PBE+D3(BJ) gives half-Heusler MgAuSn [F-43m] (at 1.5 GPa) a theoretical E_gap of 0.00 eV.
PBE+D3(BJ) predicts that ZrHfSe2Te2 [Pm] (uniaxial [001] strain of -2.4%) has a density of states within about 0.2 eV of the Fermi energy of 0.229 states/eV per atom, a strain energy per atom of 4.319 meV atom⁻¹ and an applied uniaxial stress (σ > 0 for tension) of -2.089 GPa.
PET-MAD-S 1.6 (machine-learned potential) gives CaSr2F6 [Immm] a volume per atom of 15.3 A^3/atom.
GFN1-xTB (tight binding) predicts that ReMo3S8 [Pmm2] (uniaxial [010] strain of +1.5%) (remark: doubtful: it relaxed to a cell whose proportions differ from the given one's by over 8%) has a density of states within about 0.4 eV of the Fermi energy of 0.229 states/eV per atom, a strain energy per atom of 0.886 meV atom⁻¹ and an applied uniaxial stress (σ > 0 for tension) of 1.049 GPa.
optB88-vdW predicts that Mo5W3N8 [P3m1] (+2% (0001) biaxial strain) (remark: doubtful: the average over energy may be far from the value at the Fermi level itself, and can even change the other way) has a density of states within about 0.4 eV of the Fermi energy of 0.388 states/eV per atom.
PBEsol gives AlGaIn4N6 [Cm] (uniaxial [001] strain of +1%) a volume per atom of 13.9 A^3/atom.
MACE-MPA-0 (machine-learned potential) predicts that Sn2Si3 [Imm2] (+1% (100) biaxial strain) has a strain energy per atom of 1.741 meV atom⁻¹ and an average in-plane normal stress (+ tensile, − compressive) of 1.073 GPa.
PBE predicts that Pt3CoFe3 [Cm] has a net magnetic moment μ of 1.59 μ_B/atom.
vdW-DF gives Ti3ZrO8 [Cmmm] (-2.4% (010) biaxial strain) (remark: doubtful) an electron effective mass of 0.99 m0.
PBE predicts that NaBr [Pm-3m] (using the NaCl cell parameters) has a hole effective mass m_h* harmonically averaged over directions of 0.819 m0.
revPBE+D4 predicts that MgS2 [R-3m] (initial symmetry C2/m) has a volume per atom of 19.9 A^3/atom.
SevenNet-0 (machine-learned potential) predicts that AlGa2P2Sb [P3m1] (using the Ga2AlAs2Sb cell parameters) has a C44 of 22.78 GPa, a Poisson's ratio (Voigt–Reuss–Hill average) of 0.207, a longitudinal sound speed in the polycrystalline material of 4.147 km/s, a S-wave velocity of the polycrystalline material of 2.522 km/s and a Θ_D (elastic) of 281.7 K.
PBE predicts that MnP4 [I4/mmm] (input symmetry Immm) (remark: not the ground state) has a density of states within about 0.2 eV of the Fermi energy of 0.501 states/eV per atom, a spin polarization near the Fermi level of -8.19 % and a largest local magnetic moment (spin contribution) of 1.592 μB.
GW (G0W0 from PBE) predicts that AlB3N4 [P-6m2] (external pressure of 1 GPa) has a theoretical E_g^dir of 4.038 eV.
PBEsol gives GeSi2 [P3m1] (using the SnSi2 cell parameters) a theoretical E_gap of 0.18 eV.
PET-OMAD-S (machine-learned potential) predicts that Al2NP [P-4m2] has a C44 of 77.85 GPa.
GFN1-xTB (tight binding) predicts that AlGa3In2N6 [Cm] (-3% (001) biaxial strain) has a strain energy per atom of 12.26 meV atom⁻¹ and an average in-plane normal stress (+ tensile, − compressive) of -4.781 GPa.
PBE+D3(BJ) gives pyrite-type RhSe2 [Pa-3] a volume per atom of 18.2 A^3/atom. As measured, it has a volume of 17.84 Å³/atom (diffraction).
r2SCAN+rVV10 predicts that anti-Ruddlesden-Popper Ca4Sb2O [I4/mmm] (on the lattice of Ca4Bi2O) has a C33 of 85.06 GPa, a C44 of 31.81 GPa, a Poisson's ratio (Voigt–Reuss–Hill average) of 0.203, a longitudinal sound speed in the polycrystalline material of 5.002 km/s, a S-wave velocity of the polycrystalline material of 3.055 km/s and a Θ_D (elastic) of 338.6 K.
PBEsol gives Nb2CaBaO6 [Amm2] a crystal density of 5.800 g/cm^3, an average distance from each atom to its closest neighbor of 2.149 Å, a lattice parameter a of 4.036 Å, a unit cell dimension b of 8.055 Å, a c of 8.088 Å and a ⟨d⟩ from the Nb site to its 5 NNs of 2.017 Å.
PET-OMAD-S (machine-learned potential) gives SnGe [P63mc] a G_Hill of 24.44 GPa, a Young's modulus E in the Hill approximation of 62.59 GPa, a C11 of 79.96 GPa, a C12 of 31.38 GPa, a C13 of 28.51 GPa and a C33 of 91.33 GPa.
HSE06 predicts that ZnHgSe2 [P3m1] has a theoretical E_g^dir of 0.622 eV.
PBEsol predicts that Ba2PSbS6 [Fm-3m] has a density of states within about 0.2 eV of the Fermi energy of 0.451 states/eV per atom.
PBE predicts that TiPbO3 [R3m] has a crystal density of 7.783 g/cm^3, an average distance from each atom to its closest neighbor of 1.997 Å, a lattice parameter a of 5.640 Å and a ⟨d⟩ from the Pb site to its 12 NNs of 2.859 Å. Experimentally, TiPbO3 (P4mm) has a density of 7.72 g/cm³ (ceramic).
LAK predicts that Al2InP2As [P3m1] (sheared by +2.25% between the [1-100] and [11-20] axes) has an electron effective mass of 0.38 m0.
PET-OMat-S (machine-learned potential) predicts that HgPbS2 [P3m1] has a C11 of 48.99 GPa, a C12 of 28.79 GPa, a C13 of 26.60 GPa, a C33 of 46.04 GPa and a C44 of -7.61 GPa.
PBEsol gives ZrSc2SrO6 [R32] (remark: without LO-TO splitting) an ω_max(Γ) of 725 cm^-1.
PBEsol predicts that Ge2Si2C [R3m] has a volume per atom of 16.9 A^3/atom.
PBEsol gives beta-Mg2P2O7 [C2/m] a theoretical E_g^dir of 5.639 eV.
PBEsol predicts that Ti2CaSrO6 [Imm2] has an electron effective mass of 0.72 m0.
LDA predicts that YIn2ScN4 [P3m1] has an electron effective mass of 0.16 m0.
AM05 predicts that Ti2CaBaO6 [Amm2] has a volume per atom of 12.2 A^3/atom.